{"compound": "SnP2S6", "space_group": "No. 146", "method": "MS2", "lattice constant a [Å]": 6.078, "lattice constant c [Å]": 20.893, "experimental value": "a = 5.999, c = 19.424 Å (layered rhombohedral R3, hexagonal setting)"}
{"compound": "Nb2CAs MAX phase", "space_group": "P63/mmc", "method": "revTPSS", "elastic constant C33 [GPa]": 352, "elastic constant C44 [GPa]": 182, "elastic constant C66 [GPa]": 117}